According to MACE-MPA-0 (machine-learned potential), LuAsO3 (space group R3m) has a polycrystalline shear modulus in the Voigt-Reuss-Hill approximation of 28.77 GPa, an E_Hill of 76.92 GPa, an elastic stiffness c11 of 160.9 GPa, an elastic stiffness c12 of 91.99 GPa, an elastic stiffness c13 of 52.23 GPa and an elastic stiffness c33 of 74.73 GPa. According to HSE06+D3, mercurous azide (HgN3) (space group P21/c) (under 1.5 GPa pressure) has a maximum distance from Hg to its first-shell neighbors of 2.173 Å and a (V − V0)/V0 of -6.751 %. At the PET-MAD-S 1.6+D3(BJ) (machine-learned potential) level, Ga4PAsBiSb (space group Pm) (remark: without LO-TO splitting) shows a top zone-centre optical mode of 316 cm⁻¹. At the HSE level, CdSnCl6 (space group R-3) shows a heat of formation of -1.0 eV atom⁻¹. According to SevenNet-0 (machine-learned potential), SnSb3 (space group Pmm2) has a ΔE relative to R-3m of 7.27 meV per atom. At the GGA-PBEsol level, SnZrMoS6 (space group P3m1) shows a mean density of states in a window of roughly ±0.2 eV centred on EF of 0.234 states/eV per atom. According to SOGGA, Hg4Zn2S3Te3 (space group P3m1) has a heat of formation of -0.2 eV atom⁻¹. According to GGA-PBEsol, Ag2Te3 (space group Fdd2) has an incompressibility of 39 GPa. According to GGA-PBEsol, LaBiS (space group P4/nmm) (biaxial ε∥ = -2.4%, (001) plane) (remark: doubtful: the k-mesh, or the interpolation on it, may be too coarse) has a mean density of states in a window of roughly ±0.2 eV centred on EF of 0.125 states/eV per atom. According to HSE, RbYbSe2 (space group R-3m) (biaxial ε∥ = -1%, (0001) plane) (remark: doubtful: two programs disagree under PBEsol) has an a-axis lattice constant of 4.109 Å, a unit cell dimension c of 23.95 Å, a mean NN distance of 2.974 Å, a minimum first-shell coordination distance d_min of Se of 2.829 Å, a maximum distance from Se to its first-shell neighbors of 2.829 Å and a perpendicular strain ε⊥ along the (0001) normal of 0.595 %. Measurements on unstrained RbYbSe2 (R-3m) find a = 4.137, c = 23.643 Å (single crystal, 200 K, single-crystal X-ray diffraction). According to r²SCAN, HgCdSTe (space group R3m) (biaxial ε∥ = +1%, (0001) plane) has a perpendicular strain ε⊥ along the (0001) normal of -0.800 %. According to GGA-PBEsol, Ba2Cu3P3 (space group Immm) has a mean density of states in a window of roughly ±0.4 eV centred on EF of 0.339 states/eV per atom.